Simulation summary

Sn3SeTe2 in P-3m1, P-3m1 order with 17% unlike pairs / PET-OMat-S (machine-learned potential) / E_form -0.34 eV atom⁻¹
Cd2Zn2STe3 in R3m / WC (remark: doubtful: the gap is so narrow that the bands may be crossed or inverted) / calculated band gap E_g 0.13 eV
Zr3IrCoNiAl3 in P-62c / r²SCAN / calculated band gap E_g 0.00 eV
Al4NiPtCu2 in Imma / HSE06 / N(E) within ~0.4 eV of E_F 0.191 states/eV per atom
γ-U / r²SCAN / atomic volume 19.7 Å^3/atom [lab value: volume = 22.22 Å³/atom (diffraction)]
GeF4 in C2/c, (010) in-plane biaxial strain of +2% / vdW-DF-cx / atomic volume 14.3 Å^3/atom [lab value: unstrained GeF4 (I-43m): volume = 16.50 Å³/atom (diffraction)]
Sn2Pd5Ag5 in Pmmm, Pmmm configuration, 67% heteroatomic pairs / vdW-DF3-opt2 / N(E) within ~0.4 eV of E_F 0.332 states/eV per atom
Mg7CuO8 in R-3m, at 15 GPa / r²SCAN / atomic volume 8.6 Å^3/atom
Cu3Ni4Co in Cmmm / EAM (force field) / atomic volume 11.3 Å^3/atom
Al2NiSc in Cmcm, uniaxial strain ∥ [100]: +1.2% / LDA / N(E) within ~0.2 eV of E_F 0.463 states/eV per atom
ZrTiCN in R3m, uniaxial strain ∥ [1-100]: -2.4% / AM05 / N(E) within ~0.2 eV of E_F 0.307 states/eV per atom / avg. Fermi velocity v_F 6.525 10⁵ m/s
GaB4As3PSb in P1, 3 GPa / mTASK / direction-averaged hole mass m_h (harmonic mean) 0.198 mₑ
Fe4CoAl2 in R-3m / EAM (force field) / bulk modulus B_0 137 GPa
Mg2SSe in I41/amd / revTPSS (remark: doubtful: it includes the strain energy of another functional's geometry) / E_form -1.45 eV atom⁻¹
Fe17La2 in R-3m, (0001) in-plane biaxial strain of +2% / PBEsol / lattice strain Δd/d_0 of the (0001) planes -1.988 %
Cu4La4As3P in Imm2 / PBEsol / atomic volume 20.4 Å^3/atom
Pt3Mn4 in R3, at 15 GPa / PBEsol (remark: not the ground state; doubtful: the cells may be in different spin or electronic states, so their differences needn't come from the stated change) / volume change -15.66 %
Mo2ZrSe8 in C2/m / LDA / N(E) within ~0.4 eV of E_F 0.563 states/eV per atom
MoNb2Se4Te2 in P3m1, uniaxial ε_[1-100] = -1.5%, ε_⊥ = 0 / OFR2 / N(E) within ~0.2 eV of E_F 0.784 states/eV per atom
Al4As3Sb in I212121 / vdW-DF3-opt2 / m_e* 0.34 mₑ
InAgS2 in P3m1 / r²SCAN / lowest zone-center optical phonon frequency (negative if imaginary) 30.02 1/cm
Sc2YS in R-3m / HSE06 / Debye temperature from elastic wave velocities 332.6 K
Sc3S2 in R-3m, -4.5% biaxial strain in (10-10), no Poisson relaxation / PBEsol / N(E) within ~0.2 eV of E_F 0.892 states/eV per atom / strain-induced change in total energy 59.84 meV atom⁻¹ / mean in-plane normal stress in the tension-positive convention -12.24 GPa
NiCo3Ge3Si in R3, -1.6% biaxial strain in the (10-10) plane / HSE12s / atomic volume 11.3 Å^3/atom
C24H15F6O8AsS8 in P-1 / optB86b-vdW / calculated minimum direct band gap 0.168 eV
Si5C3 in P-4m2 / WC / E_form 0.83 eV atom⁻¹
SnAu3 in Fm-3m / HSE06 / atomic volume 19.2 Å^3/atom
Ir5Ag4 in I4/mmm / MACE-MPA-0 (machine-learned potential) / bulk modulus B_0 173 GPa
Cu5Ge in C2/m, (100) in-plane biaxial strain of -3.6% / r²SCAN / a-axis length 8.330 angstrom / cell length b 3.559 angstrom / c 4.934 angstrom / calculated density 9.273 g cm⁻³ / average nearest-neighbour interatomic distance 2.444 angstrom / shortest Cu nearest-neighbour distance 2.432 angstrom
Pb2CaSrS4 in Imma / MACE-MPA-0 (machine-learned potential) / bulk modulus B_0 51 GPa
Sr2NiWO6 in I4/m, -1% uniaxial strain along [001] / mBJ / m_e* 2.25 mₑ
Ca3NbFe2S9 in P-3m1, on the lattice of Sr3NbFe2S9 / PBEsol+DMFT / calculated band gap E_g 0.00 eV